Simulation summary

Crystal, Space group, System, Theory, Remark, Result, experimental value
Zr3Pt3Ge2Si, P-62m, -, PBEsol, -, volume 16.6 Å³ per atom, -
BeMnO2, I-42d, -, PBEsol, not the ground state; without LO-TO splitting, highest optical phonon frequency at Γ 674 1/cm, -
hafnium ditelluride (HfTe2), P63mc, +0.8% biaxial strain in the (0001) plane, r2SCAN+D3(BJ), -, unit-cell edge length a 4.001 Å; c lattice constant 13.67 Å; calculated density 7.597 g/cm3; avg. NN distance r_NN 2.884 Å; shortest Hf–neighbor distance in the first coordination shell 2.882 Å; maximum first-shell bond length around hafnium 2.887 Å, -
Ti5C2N3, Immm, "+3% biaxial strain in the (001) plane, other dimensions held", HSE06, -, mean density of states in a window of roughly ±0.2 eV centred on E_F 0.287 states/eV per atom; strain energy 37.02 meV atom⁻¹; half-trace of the in-plane stress tensor (compression negative) 19.38 GPa, -
carbon dioxide (CO2), Pnma, started as Pna21, rVV10, doubtful: two programs disagree under rVV10, volume 14.0 Å³ per atom, "CO2 (Pa-3): volume 14.82 Å³/atom (150 K, diffraction)"
Zn4HfGeO8, C2/m, -, HSE06, -, theoretical bandgap 3.23 eV, -
FeCo9Pd2, P3m1, -, EAM (force field), -, K_0 173 GPa, -
Pb2SeTe, Fd-3m, -, GFN1-xTB (tight binding), -, volume 27.9 Å³ per atom, -
BaAl2ZrO6, P4/mmm, -, PBEsol, -, harmonic mean of the directional hole effective masses 1.871 m_0, -
Hg5S3Se2, Cm, +0.8% uniaxial strain along [010], vdW-DF-C09, -, "strain energy 0.187 meV atom⁻¹; uniaxial stress (+ tensile, − compressive) 0.247 GPa", -
FeBr2, C2/m, -, r2SCAN+rVV10, not the ground state, Hill shear modulus 9.28 GPa; Young's modulus (Voigt–Reuss–Hill average) 24.77 GPa; maximum site-projected spin moment 3.604 Bohr magnetons; ν_VRH 0.334, FeBr2 (P-3m1): ordered moment 3.9 μB (for Fe)
GaAl6P2As5, Imm2, -, PET-OMAD-S (machine-learned potential), -, Hill shear modulus 37.96 GPa; Young's modulus (Voigt–Reuss–Hill average) 96.62 GPa; ν_VRH 0.273; empirically predicted hardness H_V 5.732 GPa; longitudinal wave velocity of the polycrystalline aggregate 5.824 km/s; polycrystalline shear wave velocity 3.256 km/s, -